Calculated properties

With GGA-PBEsol, we obtain for ordered Sn0.25Ge0.5Si0.25O2 (P2/m) ((001) biaxial strain, ε = -0.5%) (remark: without LO-TO splitting) a top optical phonon of 848 cm⁻¹.
With MACE-MPA-0 (machine-learned potential), we obtain for ordered LiCuP0.25As0.75 (Amm2) a shear modulus (Hill average) of 22.64 GPa and a Young's modulus (Hill average) of 59.62 GPa.
With revPBE, we obtain for ZrHfCN (Cm) a volume of 12.6 Å³ per atom.
With r2SCAN meta-GGA, we obtain for GeSiO4 (P21/c) (+1% uniaxial strain along [010]) (remark: doubtful: the differences between the cells may be largely numerical noise or rounding) a mean electron mass of 0.37 electron masses.
With PW91, we obtain for lithiophilite (lithium manganese(II) phosphate) a calculated band gap of 2.38 eV.
With GGA-PBE, we obtain for rhombohedral barium metatitanate (-1.6% uniaxial strain parallel to [0001]) (remark: doubtful) a hole mass (harmonic mean over directions) of 1.406 m_e.
Calculations on the barium palladium zinc arsenide BaPdZnAs2 (C2/m) ((001) biaxial strain, ε = +1.6%) with GGA-PBE yield a lattice constant a of 13.23 Å, a lattice constant b of 4.363 Å, a lattice constant c of 8.578 Å, a density of 6.564 g/cm³, a mean distance to the nearest neighbour of 2.739 Å and a shortest distance from As to its first shell of neighbours of 2.537 Å.
Calculations on stannic fluoride (I4/mmm) with PBE+D3(BJ) yield a static permittivity of 8.5.
Calculations on intermetallic TaAl12 (Im-3) with GGA-PBEsol yield a lowest optical phonon at the zone centre (negative if imaginary) of 123.2 cm⁻¹.
When TiCu (P4/nmm) is measured, the volume is 14.22 Å³/atom (diffraction). Calculations on B11 TiCu with GGA-PBEsol yield a volume of 13.8 Å³ per atom.
With DFT-LDA, we obtain for the yttrium scandium nitride YSc2N3 (P-3m1) an energy of formation of -2.28 eV per atom.
Calculations on a sheet of ordered ZrNCl0.5Br0.5 with GGA-PBE (remark: doubtful) yield an electron affinity of 4.89 eV.
Calculations on In2Al5As5Sb2 (R3m) with GGA-PBEsol (remark: without LO-TO splitting) yield a top optical phonon of 354 cm⁻¹.
With GGA-PBEsol, we obtain for yavapaiite-type BaGeP2O8 (C2/m) a lattice constant a of 7.991 Å, a lattice constant b of 5.100 Å, a lattice constant c of 7.724 Å, a density of 4.235 g/cm³, a mean distance to the nearest neighbour of 1.668 Å and a β of the conventional cell of 94.97 °.
As measured, InTe (tetragonal, I4/mcm) has an electron mass of 0.09 m_e. Calculations on InTe (C2/m) with rSCAN yield a mean electron mass of 0.10 electron masses.
Calculations on the strontium copper antimonide SrCu2Sb2 (P4/nmm) ((001) biaxial strain, ε = -1%) with revTPSS yield a density of states within about 0.2 eV of the Fermi level of 0.286 states/eV per atom.
With rev-vdW-DF2, we obtain for the niobium molybdenum selenide NbMoSe4 (P-6m2) a volume of 21.2 Å³ per atom.
Calculations on 4H-zinc monosulfide (initial space group P63mc) with Stillinger-Weber (force field) yield an energy relative to the R3m structure of 0.00 meV/atom.
Calculations on dipalladium silicide (P63/mmc) (P = 20 GPa) with rSCAN yield a density of states within about 0.2 eV of the Fermi level of 0.375 states/eV per atom.
Measurements on Si (phase not stated) find a band gap of 1.12 eV (298 K, indirect, bulk). With optB88-vdW, we obtain for hcp elemental silicon a calculated band gap of 0.00 eV.
With GFN1-xTB (tight binding), we obtain for ordered Sn0.3Si0.7 (I-4m2) (-0.75% uniaxial strain parallel to [001]) a volume of 24.9 Å³ per atom.
Calculations on TlGaSeTe (Fmmm) (-2% uniaxial strain parallel to [100]) with GGA-PBE yield a lattice constant a of 6.606 Å, a lattice constant b of 11.88 Å, a lattice constant c of 12.15 Å, a density of 6.694 g/cm³, a mean distance to the nearest neighbour of 2.729 Å and a shortest distance from Tl to its first shell of neighbours of 3.303 Å.
With PET-OMat-S (machine-learned potential), we obtain for intermetallic AuInSn (Cm) an energy of formation of -0.20 eV per atom.
With DFT-LDA, we obtain for WMoN2Br2 (P-6m2) (at 20 GPa) a density of states within about 0.2 eV of the Fermi level of 0.518 states/eV per atom.